{"formula": "BN", "sg": "F-43m, no. 216", "case": "uniaxially strained by +3.6% along [111], zero transverse strain", "xc": "r2SCAN", "computed minimum direct band gap [eV]": 8.350, "lab value": "BN (hexagonal (layered), P63/mmc): smallest direct gap 6.42 eV (film, 300 K, photocurrent excitation spectroscopy)"}
{"formula": "AlBP2", "sg": "Pmn21, no. 31", "case": "uniaxially strained by +2.4% along [001], zero transverse strain", "xc": "M11", "computed minimum direct band gap [eV]": 5.690}
{"formula": "CsSnFBr2", "sg": "P21/m, no. 11", "xc": "HSE06", "computed minimum direct band gap [eV]": 3.688}
{"formula": "LaAlTa2O8", "sg": "Imm2", "xc": "HSE06", "computed minimum direct band gap [eV]": 4.734}
{"formula": "CsTaO3", "sg": "Pm-3m", "xc": "HSE06", "computed minimum direct band gap [eV]": 3.024}
{"formula": "vacancy-ordered double perovskite Cs2HfBr6", "sg": "Fm-3m", "xc": "PBEsol+D3(BJ)-ATM", "computed minimum direct band gap [eV]": 3.074}
{"formula": "Al3AsSb2", "sg": "I-4m2, no. 119", "case": "under uniaxial strain of +1.5% in the [001] direction", "xc": "HSE06", "computed minimum direct band gap [eV]": 1.591}
{"formula": "Al3PSb2", "sg": "I-4m2, no. 119", "xc": "TASK", "computed minimum direct band gap [eV]": 1.830}
{"formula": "Ba2GaTaO6 (barium gallium tantalum oxide)", "sg": "Fm-3m, no. 225", "xc": "optB88-vdW", "computed minimum direct band gap [eV]": 4.017}
{"formula": "TeS2", "sg": "R-3m, no. 166", "case": "biaxially strained by -2% in the (0001) plane", "xc": "DD-PBE0", "computed minimum direct band gap [eV]": 1.008}
{"formula": "MgZn7S7Se", "sg": "P3m1, no. 156", "xc": "GW (G₀W₀@PBE)", "computed minimum direct band gap [eV]": 3.087}
{"formula": "Hg3Te2Cl2", "sg": "I213, no. 199", "xc": "mBEEF", "computed minimum direct band gap [eV]": 2.414, "lab value": "smallest direct gap 2.82 eV (295 K, absorption edge)"}
{"formula": "ZnAc2O4 (zinc actinium oxide)", "sg": "I4/mmm, no. 139", "xc": "N12", "computed minimum direct band gap [eV]": 3.076}
{"formula": "Cs4BeBi2", "sg": "R-3m", "xc": "SG4", "computed minimum direct band gap [eV]": 0.960}
{"formula": "BaSr2Bi2", "sg": "P-3m1", "xc": "revPBE0", "computed minimum direct band gap [eV]": 1.935}
{"formula": "AgZnVO4 (silver zinc vanadium oxide)", "sg": "I-4, no. 82", "case": "biaxially strained by -0.8% in the (100) plane", "xc": "r2SCAN+rVV10", "computed minimum direct band gap [eV]": 2.522}
{"formula": "ordered GaP0.4Sb0.6", "sg": "I-4m2, no. 119", "case": "lattice fixed to that of Al5P2Sb3", "xc": "HISS", "computed minimum direct band gap [eV]": 1.056, "lab value": "GaP0.4Sb0.6 (alloy, zinc blende, F-43m): band gap 1.04 eV (film, 300 K, spectroscopic ellipsometry)"}
{"formula": "Na3WO3F3", "sg": "R3", "xc": "HSE06", "computed minimum direct band gap [eV]": 6.364}
{"formula": "InAu2AsSe4", "sg": "P1, no. 1", "xc": "evGW0@r2SCAN", "computed minimum direct band gap [eV]": 1.431}
{"formula": "B2AsSb", "sg": "R3m", "case": "-3% uniaxial strain along [1-100]", "xc": "evGW0@r2SCAN", "computed minimum direct band gap [eV]": 2.252}
{"formula": "primitive-mixed CuAu Cu2ZnSnS4", "xc": "r2SCAN", "computed minimum direct band gap [eV]": 0.275}
{"formula": "TlTeS", "sg": "P1", "xc": "DD-r2SCANH", "computed minimum direct band gap [eV]": 1.619}
{"formula": "CsYSnCl6 (cesium yttrium tin chloride)", "sg": "P312, no. 149", "case": "biaxially strained by -2.25% in the (0001) plane", "xc": "mBEEF", "computed minimum direct band gap [eV]": 4.432}
{"formula": "intermetallic TaNiGa", "sg": "F-43m, no. 216", "case": "biaxially strained by -2% in the (001) plane", "xc": "optB88-vdW", "remark": "doubtful: the gap is so narrow that the bands may be crossed or inverted", "computed minimum direct band gap [eV]": 0.039}